First-principles data

LDA+SOC gives Ni2CuSn (No. 139) a density of states within about 0.2 eV of the Fermi level of 0.568 states/eV per atom and a mean Fermi velocity of 5.192 10⁵ m/s.

r2SCAN predicts that 4H-SiC (No. 186) (pressurized to 7.5 GPa) has a bulk modulus of 256 GPa. Experiment gives SiC (4H, P63mc) at ambient pressure a bulk modulus of 220 GPa (300 K, adiabatic, from measured elastic constants).

PBEsol predicts that Cu3Sn (No. 194) (biaxially strained by +2% in the (0001) plane) has a volume of 14 Å³ per atom. Experimentally, unstrained Cu3Sn (Cmcm) has a volume of 14.29 Å³/atom (293 K, diffraction).

r2SCAN gives In5GaAl2O12 (P1) (+3% biaxial strain in the (100) plane) a static dielectric constant of 13.

PET-OMat-S (machine-learned potential) predicts that full-Heusler HfCo2Ga has a volume of 14 Å³ per atom.

AM05 predicts that Mo2MnVPt4 (No. 65) has a magnetic moment of 0.3 μB per atom.

r2SCAN gives ZrTaFeAl3 (No. 160) (remark: without LO-TO splitting) a highest zone-center phonon of 520 cm⁻¹.

SevenNet-0 (machine-learned potential) predicts that Ta3Co2Rh3 (No. 65) has a volume of 15 Å³ per atom.

r2SCAN predicts that WTi2Ru5 (No. 42) (fixed WMo2Ru5 cell) has a mean distance to the nearest neighbour of 2.581 Å and a mean distance from the Ti site to its 12 nearest neighbours of 2.741 Å.

PBEsol gives MoPt2Cu (No. 123) (remark: doubtful) a resistivity from phonons at 300 K (in the basal plane) of 10.00 μΩ cm, a resistivity from phonons at 300 K (along c) of 10.04 μΩ cm, an electron-phonon coupling constant λ of 0.317 and an electrons' mean free path at 300 K of 11.87 nm.

HSE06 gives CaInCrF6 (P312) a magnetic moment of 0.3 μB per atom.

SOGGA predicts that ordered Rb0.5K0.5Cl (No. 225) has an electron effective mass of 0.37 electron masses.

r2SCAN gives AgIn2PSe2 (I-4m2) a lowest optical phonon at the zone centre (negative if imaginary) of 29.94 cm⁻¹, a mean lattice thermal conductivity at 300 K of 1.728 W/(m K), a lattice thermal conductivity across the c axis at 300 K of 2.140 W/(m K) and a mean lattice thermal conductivity at 300 K with a single isotope of each element of 1.735 W/(m K).

TPSSh gives B2NP (P-4m2) a theoretical smallest direct gap of 1.115 eV.

r2SCAN predicts that Cs2PbClBr5 (No. 107) has a volume of 37 Å³ per atom.

r2SCAN+SOC predicts that BaLa2Zn2 (No. 65) has a density of states within about 0.2 eV of the Fermi level of 1.345 states/eV per atom.

r2SCAN+rVV10 gives GeSb2Te4 (R3m) (+2.25% shear strain between [1-100] and [0001]) a mean distance to the nearest neighbour of 2.960 Å, a shortest distance from Ge to its first shell of neighbours of 2.813 Å and a longest distance from Ge to its first shell of neighbours of 2.813 Å.

LDA gives Ga2B2As3Sb (No. 160) a volume of 19 Å³ per atom.

MACE-MPA-0 (machine-learned potential) gives Cd2SiO4 (No. 122) (fixed Zn2SiO4 cell) (remark: without LO-TO splitting) a highest zone-center phonon of 972 cm⁻¹.

HSE06 gives MgCd2SeSTe (No. 8) (biaxially strained by +1% in the (001) plane) a lowest optical phonon at the zone centre (negative if imaginary) of 50.31 cm⁻¹.

PBEsol gives Li2BaGeSe2S2 (No. 42) (fixed Li2PbGeSe2S2 cell) a lowest optical phonon at the zone centre (negative if imaginary) of 67.13 cm⁻¹.

PBEsol gives AsAt3 (No. 148) (remark: doubtful: it includes the strain energy of another functional's geometry) a formation energy of -0.2 eV per atom.

LAK gives ordered MgSnP0.5As1.5 (No. 5) a volume of 28 Å³ per atom.

LDA predicts that RbZn4P2As (No. 123) has a volume of 20 Å³ per atom.